r2SCAN predicts that β-brass (CuZn) in #221 has a density of electronic states g(E) within roughly 0.2 eV on either side of the Fermi level of 0.236 states/eV per atom, a mean magnitude of the group velocity on the Fermi surface of 14.01 10⁵ m/s, an intraband plasma frequency ωp (isotropic average) of 9.856 eV and a bulk resistivity × MFP, directional mean of 7.162 10⁻¹⁶ Ω m².

In the lab, unstrained Cu (Fm-3m) shows a plasma energy of 9 eV (approximate, Drude plasma energy) and a plasma energy of 8.8 eV (Drude fit to optical data). rVV10 predicts that Cu (ε_biax = -2.4% in the (001) plane, all other strains zero) has a density of electronic states g(E) within roughly 0.2 eV on either side of the Fermi level of 0.297 states/eV per atom, a mean magnitude of the group velocity on the Fermi surface of 11.02 10⁵ m/s, an intraband plasma frequency ωp (isotropic average) of 9.057 eV, a basal-plane Drude plasma energy ħω_p of 9.045 eV, a c-axis Drude plasma frequency of 9.079 eV and a bulk resistivity × MFP, directional mean of 6.622 10⁻¹⁶ Ω m².